Simulation summary

iron disilicide in Fmmm
functional: PBEsol
calculated E$_{gap}$: 0.0 eV
lab value: FeSi2 (Cmce): band gap = 0.87 eV (direct, optical absorption)

ordered AlAs$_{0.5}$Sb$_{0.5}$ in R3m
functional: HSE06
calculated E$_{gap}$: 1.1 eV

copper selenophosphate in P$\bar{4}$3m
functional: AM05+SOC
calculated E$_{gap}$: 0.0 eV
lab value: Cu3PSe4 (Pmn21): band gap = 1.35 eV (optical band gap)

BiSbSe2Te in P21/m, at 3 GPa
functional: HSE06+D3(BJ)
calculated E$_{gap}$: 0.5 eV
lab value: BiSbSe2Te (alloy, R-3m) at ambient pressure: band gap = 0.26 eV (5 K, onset of infrared transmittance)